As measured, unstrained Fe0.5Ni0.5 (alloy, Fm-3m) has an ordered moment of 2.54 μB (single crystal, for Fe, 300 K, disordered, neutron scattering). tetrataenite (NiFe) ([100]–[001] shear strain: +2.25%) was studied in DFT (LDA), where its density of states within about 0.2 eV of the Fermi level equals 0.714 states/eV per atom, its mean Fermi velocity equals 4.126 10⁵ m/s, its spin polarisation near the Fermi level equals -18.85 % and its largest spin moment on one atom equals 2.409 μB. Within DFT (r2SCAN), CaMnAs (P4/nmm) (at 4.5 GPa) is found to have a magnetic moment of 1.32 μB per atom. In the lab, Cu2HfTe3 (C2/m) shows a volume of 24.42 Å³/atom (diffraction). Within optPBE-vdW, Cu2HfTe3 (No. 11) is found to have a volume of 27.1 Å³ per atom. Within DFT (r2SCAN), KLaZr2O6 (C2/m) is found to have a formation energy of -3.39 eV per atom. Within DFT (r2SCAN), Ga2B5N6P (No. 160) (+2% isotropic strain within the (0001) plane) is found to have an energy relative to the unstrained cell of 10.56 meV/atom and a mean in-plane stress, positive in tension of 10.47 GPa. SnTiS2Se2 (No. 2) was studied in rev-vdW-DF2 (remark: doubtful: it relaxed to a cell whose proportions differ from the given one's by over 8%), where its density of states within about 0.2 eV of the Fermi level equals 0.327 states/eV per atom. W3Ag2Ni (No. 123) was studied in PET-OMat-S (machine-learned potential) (remark: without LO-TO splitting), where its highest zone-center phonon equals 203 cm⁻¹. ordered Cs2RbSb0.5P0.5 (No. 187) was studied in DFT (PBEsol), where its volume equals 46.5 Å³ per atom. Ti2Co3Rh3 (No. 166) was studied in PET-OMat-S (machine-learned potential), where its lowest optical phonon at the zone centre (negative if imaginary) equals 112.5 cm⁻¹. Within DFT (r2SCAN), Ca2Zn4AlSn3 (C222) is found to have a bulk modulus of 58 GPa. Tl4SnSe8 (No. 160) (uniaxially strained by -0.75% along [0001]) was studied in SCAN+rVV10, where its energy relative to the unstrained cell equals 0.289 meV/atom and its uniaxial stress, positive in tension equals -0.399 GPa. Ti4O5 (No. 87) (+1% isotropic strain within the (001) plane) was studied in SevenNet-0 (machine-learned potential), where its energy relative to the unstrained cell equals 1.709 meV/atom and its mean in-plane stress, positive in tension equals 2.650 GPa.